Computed values

We ran PBE+D3(BJ) on the wurtzite aluminium arsenide(10-10) surface (slab thickness = 6.9 Å) (remark: doubtful: it includes the strain energy of another functional's geometry) and found that its surface energy per unit area is 0.9 J m-2.
We ran PET-OMat-S (machine-learned potential) on AlGa3P3As (Cm) and found that its enthalpy of mixing ΔH_mix from the Cm end members Ga4P3As and Al4P3As is 0.414 meV per atom.
We ran r2SCAN meta-GGA on ordered Si2.5Ge0.5N4 (Cc) (remark: doubtful) and found that its enthalpy of formation is -1.1 eV per atom.
When a Nb atom occupying a Zr lattice site (site 1 of 2) in ordered Hf0.25Zr0.75O2 (Pmm2) (1 out of 6) is calculated with DFT (PBE), the calculated max. energy gap near EF is 3.376 eV and the calculated energy of the lowest unoccupied state relative to the highest occupied state is 0.000 eV.
We ran DFT (PBE) on a neutral missing Y atom in A-type yttrium sesquioxide (biaxial ε∥ = +1% on (0001), 30 atoms/cell) and found that its average outward movement of the atoms coordinating the defect site is 0.206 angstrom and its maximum host-atom displacement is 0.330 angstrom.
When HfTiS4 (Pc) is calculated with DFT (PBE), the a-axis lattice constant is 6.038 angstrom, the lattice parameter b is 5.972 angstrom, the c lattice constant is 6.245 angstrom, the D_calc is 5.229 g/cm³, the mean nearest-neighbour distance is 2.446 angstrom and the lattice angle β of the conventional cell is 90.64 deg.
We ran DFT-LDA on the (100) face of lithium manganese arsenide LiMnAs (P4/nmm) (slab thickness = 7.6 Å) (remark: not the ground state; doubtful: it includes the strain energy of another functional's geometry) and found that its surface energy per unit area is 1.1 J m-2.
When InSb (F-43m) is measured, the volume is 33.85 Å³/atom (diffraction). When zinc-blende InSb (F-43m) is calculated with PBEsol+D3(BJ), the V/N is 34 A^3/atom.
When ordered GeS0.5Se0.5 (P21/m) is calculated with rev-vdW-DF2, the electron band mass is 0.25 m_e.
We ran DFT-LDA on ordered Ta0.75Nb0.25 (Fm-3m) and found that its N(E) within ~0.4 eV of EF is 1.285 states/eV per atom.
When the w-boron nitride(11-20) surface (P63mc) (slab thickness = 8.9 Å) is calculated with non-SCC DFTB+LJ (tight binding), the surface energy per unit area is 1.5 J m-2.
When CsRb3As4O8 (Pm) is calculated with DFT (PBEsol) (remark: doubtful), the electron band mass is 2.57 m_e.